Simulation summary

Formula, Space group, Functional, Average volume per atom [Å³/atom], experiment
CoLi3O4, "Cmmm, No. 65", r2SCAN+U, 8, -
rhombohedral C3S, -, DFT (r2SCAN), 14, volume = 13.10 Å³/atom (diffraction)
Mn3CN, "Cmcm, No. 63", DFT (r2SCAN), 10, -
CsBiTiS4, P21, r2SCAN+rVV10, 29, -